DFT results

PBEsol gives Cs2CeCl6 (space group P-3m1) a B0 of 14 GPa. PET-OMAD-S (machine-learned potential) gives CuInSn (space group Fmm2) a B0 of 64 GPa. HSE06 gives Mg4SSe3 (space group Pmm2) a B0 of 51 GPa. PBEsol gives CsNa2Bi (space group Pmmn) (at the lattice parameters of RbNa2Bi) a B0 of 14 GPa. r2SCAN gives IrNi3Cu2 (space group P-3m1) a B0 of 211 GPa. HSE06 gives Ir3Mg4 (space group R-3m) (remark: doubtful: it relaxed to a cell whose proportions differ from the given one's by over 8%) a B0 of 114 GPa. r2SCAN gives SnCdS2 (space group P-3m1) (at the lattice parameters of SnHgS2) a B0 of 19 GPa. SevenNet-l3i5 (machine-learned potential) gives ZrNi2Sn (space group P63/mmc) a B0 of 129 GPa. MACE-MPA-0 (machine-learned potential) predicts that SrNi3O4 (space group Cmmm) has a B0 of 63 GPa. PET-OMat-S (machine-learned potential) predicts that Mo2Co5NiAl4 (space group I4/mmm) has a B0 of 193 GPa. PET-OMAD-S (machine-learned potential) gives MgPb2Sn2S5 (space group R3m) a B0 of 59 GPa. PET-OMat-S (machine-learned potential) predicts that Ag2MnSnS4 (space group I-4) has a B0 of 53 GPa. PBEsol predicts that Ga2BP2As (space group I-4m2) has a B0 of 98 GPa. PET-OMat-S (machine-learned potential) predicts that CoPdZrSi2 (space group F222) (F222 order) has a B0 of 164 GPa. PBEsol predicts that NaHS (space group P21/m) has a B0 of 23 GPa. PET-OMat-S (machine-learned potential) predicts that V11Ir (space group Immm) has a B0 of 191 GPa. r2SCAN gives Mg2Ta2O7 (space group Fd-3m) a B0 of 153 GPa. r2SCAN gives GaBP2 (space group R3m) a B0 of 114 GPa. optB88-vdW gives AuPb (space group P63/mmc) (at the lattice parameters of AuSn) a B0 of 91 GPa. PBEsol predicts that Sr3Ta2HfO9 (space group P-3m1) has a B0 of 189 GPa. HSE06 gives Mg6CuGa2 (space group P-62m) a B0 of 50 GPa. r2SCAN predicts that NbVO4 (space group Pmn21) has a B0 of 98 GPa. PET-OMat-S (machine-learned potential) predicts that Hg2SeTe (space group R3m) has a B0 of 36 GPa. PET-OMat-S (machine-learned potential) predicts that Ta2NbAsO10 (space group Cm) has a B0 of 134 GPa. PET-OMat-S (machine-learned potential) predicts that Fe3In4 (space group C2/m) has a B0 of 54 GPa. SevenNet-l3i5 (machine-learned potential) predicts that AgSbTe2 (space group R-3m) has a B0 of 48 GPa. In the lab, AgSbTe2 (rocksalt (B1), disordered Ag/Sb, Fm-3m) shows a bulk modulus of 45 GPa (powder, 300 K, high-pressure X-ray diffraction). r2SCAN predicts that ReAl (space group Pm-3m) has a B0 of 240 GPa. PET-OMAD-S (machine-learned potential) predicts that In4Al2P3As3 (space group P3m1) has a B0 of 63 GPa. MACE-MPA-0 (machine-learned potential) predicts that ScPtAuAl (space group F-43m) has a B0 of 131 GPa. r²SCAN+rVV10 gives MnGa2S4 (space group P-3m1) (remark: not the ground state) a B0 of 43 GPa. r2SCAN gives MgSc2Rh (space group P4/mmm) (on the lattice of MgSc2Co) a B0 of 64 GPa. SevenNet-0 (machine-learned potential) predicts that InCuSb (space group F-43m) has a B0 of 59 GPa.